Simulation summary

Within DFT (PBE), PbSe (space group I4/m) is found to have an enthalpy of formation of -0.48 eV atom⁻¹. As measured, PbSe (Fm-3m) has a formation enthalpy of -99.2 kJ/mol, or -0.514 eV per atom (give or take 0.031, by oxide-melt solution calorimetry).